PBE gives Ti3NiSi4 (Pm) a volume of 14.3 Å³/atom.
LAK predicts that Cd2HgZnTe4 (P3m1, #156) (20% unlike-species pairs, P3m1 ordering) has a theoretical band gap of 0.72 eV.
PBEsol gives Heusler MnNi2Ge (Fm-3m) a density of states within about 0.2 eV of the Fermi level of 0.660 states/eV per atom, a mean Fermi velocity of 4.048 10⁵ m/s, a spin polarisation near the Fermi level of -25.38 % and a largest spin moment on one atom of 3.247 μB.
SevenNet-l3i5 (machine-learned potential) predicts that In2GaAlO6 (P-6m2) (at 2 GPa) has a volume of 11.5 Å³/atom.
GW (G₀W₀@PBE) predicts that InScN2 (P-4m2, #115) has a theoretical smallest direct gap of 2.750 eV.
PBE predicts that Ag2Sc2TeSe3 (Fmm2, #42) has an energy of formation of -0.89 eV/atom.
MACE-MPA-0 (machine-learned potential) predicts that ZrSi3C4 (P3m1, #156) (remark: without LO-TO splitting) has a top optical phonon of 791 cm-1.
r2SCAN gives YCo2NiO6 (Cmcm, #63) a net moment of 0.50 μB/atom.
As measured, AlP (F-43m) has a band gap of 2.45 eV (300 K). r2SCAN+D3(BJ) gives zinc-blende AlP (F-43m) a theoretical band gap of 1.90 eV.
GFN1-xTB (tight binding) gives SnSi4C5 (R3m) an elastic constant C13 of 81.31 GPa, an elastic constant C33 of 421.2 GPa, an elastic constant C44 of 92.91 GPa, a Poisson's ratio (Hill average) of 0.246, a Vickers hardness (empirical estimate) of 18.41 GPa and a longitudinal speed of sound in a polycrystal of 9.345 km/s.
SevenNet-l3i5 (machine-learned potential) predicts that LiSbF6 (R-3, #148) has a lowest optical phonon at the zone centre (negative if imaginary) of -108.0 cm⁻¹.
PBE gives Mg6CuSn (Amm2, #38) ((001) in-plane biaxial strain of +3%) a lattice constant a of 5.110 Å, a lattice constant b of 6.360 Å, a lattice constant c of 10.72 Å, a density of 3.129 g/cm³, a mean distance to the nearest neighbour of 2.969 Å and a shortest distance from Cu to its first shell of neighbours of 2.832 Å.
r2SCAN gives MgInAlO4 (R3m, #160) a mean electron mass of 0.33 m_e.
LDA predicts that CrTe2 (Pa-3, #205) (remark: doubtful: differences from other cells or methods may come from unequal k-meshes, smearings or other settings) has a spin polarisation near the Fermi level of -19.49 %.
PBE+D3(BJ) predicts that SbVS4 (P63/mmc, #194) has an energy of formation of -0.43 eV/atom.
In experiments on unstrained TiZn2 (P63/mmc), the volume is 15.19 Å³/atom (diffraction). PBEsol gives TiZn2 Laves phase ((0001) in-plane biaxial strain of -1.5%) a volume of 14.1 Å³/atom.
PBEsol gives Al2CTe (R3m, #160) (ε = -3% along [1-100], all other strain components zero) an energy relative to the unstrained cell of 7.910 meV/atom and a uniaxial stress, positive in tension of -4.324 GPa.
MACE-MPA-0 (machine-learned potential) predicts that SnHfSi2O8 (Pmmm, #47) has an energy of formation of -2.64 eV/atom.
PBE predicts that Pb5C3Ge2 (R3m) (remark: doubtful: it includes the strain energy of another functional's geometry) has an energy of formation of 0.58 eV/atom.
MACE-MPA-0 (machine-learned potential) gives RuCoNiAl6 (P3m1) an elastic constant C44 of 35.06 GPa.
PET-MAD-S 1.6+D3(BJ) (machine-learned potential) gives SnSi (F-43m, #216) ((111) in-plane biaxial strain of -1.5%) a lowest optical phonon at the zone centre (negative if imaginary) of 350.4 cm⁻¹.
PBE+D3(BJ) gives TaMoSe4 (P-6m2, #187) ((0001) in-plane biaxial strain of +2%) a strain normal to the (0001) plane of -1.598 %.
PET-OMat-S (machine-learned potential) gives TaTiMoP3 (P3m1, #156) a volume of 15.2 Å³/atom.
PBEsol gives YSc2GaN4 (Cm, #8) a shortest distance from Sc to its first shell of neighbours of 2.125 Å and a longest distance from Sc to its first shell of neighbours of 2.403 Å.